compound & space group & functional & volume [Å³/atom] & measured \\
\hline
monoclinic SiC & Cm & MEAM (force field) & 10.7 & SiC (R3m): volume = 10.33 Å³/atom (diffraction) \\
Ge-I & - & DFT (LDA) & 21.8 & volume = 22.64 Å³/atom (298 K, diffraction) \\